1. monoclinic hafnium(IV) oxide (space group P21/c, #14): vdW-DF-cx average volume per atom 11.4 A^3/atom [measured: volume 11.53 Å³/atom (diffraction)]
2. RuIn3 (space group P42/mnm, #136): r2SCAN meta-GGA calculated Eg (direct) 0.76 eV
3. Heusler Ni2TiGa (space group Fm-3m, #225): vdW-DF3-opt2 E_form -0.55 eV/atom [measured: formation enthalpy -0.4405 eV/atom (298 K, direct reaction calorimetry)]
4. orthorhombic copper metagermanate: r²SCAN+U+rVV10 (remark: in its own antiferromagnetic order) magnetization M 0.00 μ_B/atom
5. HfAg (space group P4/nmm, #129): r2SCAN meta-GGA average volume per atom 19.3 A^3/atom
6. hP12-WB2 (space group P63/mmc): DFT-LDA average volume per atom 8.9 A^3/atom [measured: volume 8.91 Å³/atom (diffraction)]
7. PtS (space group P42/mmc), on the r2SCAN structure: evGW0 calculated band-gap energy 1.54 eV [measured: band gap 1.4 eV (powder, diffuse reflectance)]
8. Pb7Bi4Se13 (space group C2/m, #12): revTPSS calculated Eg (direct) 0.56 eV [measured: band gap 0.23 eV (diffuse reflectance)]
9. antifluorite dimagnesium germanide (space group Fm-3m, #225): revPBE+D3 static εr 20.9 [measured: static permittivity 21.7]
10. demicheleite-(Br) (BiSBr) (space group Pnma): DFT (PBEsol) cell length a 8.121 Å, b 4.023 Å, cell parameter along the c axis 9.859 Å [measured: a = 8.155, b = 4.064, c = 9.86 Å (powder X-ray diffraction, on the paper's own axes)]
11. bowieite (dirhodium trisulfide): DFT-LDA E_form -0.65 eV/atom [measured: formation enthalpy -260 kJ/mol (298 K, thermochemical tables)]
12. Fe2MnSi (space group Fm-3m, #225): r²SCANh average volume per atom 11.9 A^3/atom [measured: volume 10.92 Å³/atom (diffraction)]
13. strontium dinitrate (Sr(NO3)2) (space group Pa-3, #205): B3LYP effective isotropic shear modulus μ 9.56 GPa, polycrystalline elastic modulus E 25.8 GPa, Poisson coefficient ν in the isotropic approximation 0.349, C11 37.2 GPa, C12 24.3 GPa, C13 24.3 GPa [measured: shear modulus 13.8 GPa (298 K, Hill average of single-crystal elastic constants), Young's modulus 30.9 GPa (293 K, Hill average of single-crystal elastic constants), Poisson's ratio 0.347 (293 K, Hill average of single-crystal elastic constants), C11 42.55 GPa (293 K, ultrasonic), C12 29.21 GPa (cubic, single crystal, 293 K)]
14. tetragonal sodium tetrathiophosphate (space group P-421c, #114): PBE+D3 frequency of the highest optical mode at Γ with LO–TO splitting 550 1/cm
15. orthorhombic zinc monoantimonide (space group Pbca, #61): PBE+D3 average volume per atom 23.9 A^3/atom [measured: volume 24.41 Å³/atom (diffraction)]
16. antifluorite Mg2Sn (space group Fm-3m): vdW-DF-cx C33 77.7 GPa, C44 34.0 GPa, C66 34.0 GPa [measured: C44 36.6 GPa]
17. thallium monochloride (TlCl) (space group Pm-3m, #221): HSE06+D3 (remark: D3 may have made this false) static εr 45.4 [measured: static permittivity 31.9 (table mostly at 300 K)]
18. bismuth selenide iodide (BiSeI) (space group Pnma, #62), geometry optimized at the r²SCAN+rVV10 level: DD-r²SCANH with spin-orbit coupling calculated Eg (direct) 1.58 eV [measured: BiSeI (Pnma): smallest direct gap 1.39 eV (film, room-temperature photoluminescence peak)]
19. rock-salt rubidium hydride: revPBE average volume per atom 29.7 A^3/atom [measured: volume 27.35 Å³/atom (298 K, diffraction)]
20. 1T-titanium(IV) selenide: r²SCAN+rVV10 E_coh 4.74 eV/atom [measured: cohesive energy 4.49 eV per atom (heats of formation)]
21. WTe2 (space group Pmn21): revPBE (remark: it relaxed far from the starting structure) calculated band-gap energy 0.00 eV [measured: WTe2 (1T' monolayer, Pmn21): band gap 0.06 eV (monolayer, film, doped, ARPES)]
22. parawollastonite-type cadmium metasilicate: AM05 average volume per atom 12.8 A^3/atom [measured: volume 12.62 Å³/atom (293 K, diffraction)]
23. monoclinic lanthanum(III) phosphate: HSE06 hybrid DFT cell length a 6.494 Å, b 7.102 Å, cell parameter along the c axis 8.266 Å, crystallographic angle β 125.98 ° [measured: a = 6.839, b = 7.075, c = 6.508 Å (monazite, P21/n setting, powder XRD, on the paper's own axes)]
24. RbTbSe2 (space group R-3m): r²SCAN+rVV10 average volume per atom 30.3 A^3/atom [measured: volume 30.37 Å³/atom (153 K, diffraction)]
25. rock-salt AgBr (space group Fm-3m): rVV10 E_form -0.34 eV/atom [measured: formation enthalpy -99.5 kJ/mol (298 K)]
26. perovskite terbium manganite: RPBE high-frequency dielectric constant 7.06 [measured: electronic permittivity 5.07 (orthorhombic distorted perovskite, single crystal, along a, infrared reflectivity)]
27. Pd3P2S8 (space group P-3m1): r²SCAN+rVV10 average volume per atom 22.9 A^3/atom [measured: volume 22.54 Å³/atom (diffraction)]
28. CrBr3 (space group R-3): BEEF-vdW cell length a 6.506 Å, cell parameter along the c axis 19.581 Å [measured: a = 6.308 Å (BiI3 type)]
29. pyrite-type platinum diarsenide: HSEsol calculated band-gap energy 0.80 eV [measured: band gap 0.8 eV (thermal gap)]
30. InBr (space group Cmcm): B3LYP (remark: it relaxed far from the starting structure) cell length a 4.808 Å, b 22.090 Å, cell parameter along the c axis 4.787 Å [measured: a = 4.46, b = 12.39, c = 4.73 Å (diffraction, on the paper's own axes)]
31. Ba6Ge25 (space group P4132): r²SCAN+rVV10 P-wave velocity 3.85 km/s, transverse acoustic velocity 2.20 km/s, Debye temperature θD 250 K [measured: Debye temperature 310 K (type-IX clathrate, calorimetric, heat capacity)]
32. sulvanite copper niobium sulfide, using the r²SCAN-relaxed structure: DD-RSH-CAM with spin-orbit coupling calculated Eg (direct) 3.76 eV